Calculated properties

[vdW-DF-cx] calcium tantalum oxynitride in Pmc21: calculated least direct gap = 1.65 eV; vs expt.: CaTaO2N (perovskite, Pnma): optical gap 2.4 eV (powder, 298 K, diffuse reflectance onset)
[B3LYP] perovskite KZnF3 in Pm-3m: elastic constant C33 = 124 GPa, elastic constant C44 = 34.8 GPa, elastic constant C66 = 34.8 GPa; vs expt.: C44 38.1 GPa
[PBE0] BaCuB2O5 in C2: static dielectric constant = 8.1; vs expt.: static permittivity 7.3 (ceramic, microwave frequency)
[HSE06] paraelectric antimony sulfoiodide: lattice constant a = 9.005 Å, lattice constant b = 4.085 Å, lattice constant c = 10.503 Å; vs expt.: a = 8.533, b = 4.104, c = 10.142 Å (powder, 300 K, synchrotron XRD, on the paper's own axes)
[r2SCAN+D4] potassium hydroxide in P21/c: formation energy = -1.46 eV per atom; vs expt.: KOH (P21/m): formation enthalpy -424.7 kJ/mol (298 K)
[RPBE] antifluorite magnesium silicide: isotropic shear modulus = 44.1 GPa, isotropic Young's modulus = 103 GPa, isotropic Poisson's ratio = 0.168, elastic constant C11 = 113 GPa, elastic constant C12 = 21.2 GPa, elastic constant C13 = 21.2 GPa; vs expt.: shear modulus 47.6 GPa (single crystal, isotropic average of measured single-crystal elastic constants), Young's modulus 117 GPa, Poisson's ratio 0.18, C11 121 GPa, C12 22 GPa (300 K)
[HSE06] iron chromite in Fd-3m: calculated least direct gap = 3.13 eV; vs expt.: FeCr2O4 (Fddd): band gap 2.5 eV (single crystal, 10 K, optical conductivity onset from reflectivity)
[SCAN] CuSO4 in Pnma: volume = 11.2 Å³ per atom; vs expt.: volume 11.27 Å³/atom (100 K, diffraction)
[PBE+D3] monoclinic Fe4Al13: formation energy = -0.34 eV per atom
[rev-vdW-DF2] C15 ZrCo2 in Fd-3m: lattice constant a = 6.854 Å; vs expt.: a = 6.933 Å (diffraction)
[HSE06+D3] Ba3Ho2P4S16 in Pbcn: lattice constant a = 18.808 Å, lattice constant b = 10.105 Å, lattice constant c = 12.419 Å; vs expt.: a = 19.088, b = 10.248, c = 12.565 Å (293 K, diffraction, on the paper's own axes)
[BLYP] alpha-alumina in R-3c: formation energy = -3.17 eV per atom; vs expt.: formation enthalpy -1675.7 kJ/mol (rhombohedral, 298 K)